formula, space group, system, theory, result, experiment
CdP2, Pna21, -, r2SCAN, electronic permittivity 8.77; ionic permittivity 1.86; refractive index 2.96; birefringence 0.125; reflectance below the gap 0.245; electronic polarisability 12.1 Å³ per formula unit, "CdP2 (P43212): refractive index = 3.422 (single crystal, at 632.8 nm, in the basal plane, 293 K); CdP2 (tetragonal): electronic permittivity = 7.7 (single crystal, along c, 300 K, infrared reflectivity oscillator fit)"
AgMg2GaS4, I-42m, at 300 K, r2SCAN, frequency below which heat is carried in 100 nm grains (50%) 81 cm-1; frequency below which heat is carried in 100 nm grains (90%) 194 cm-1, -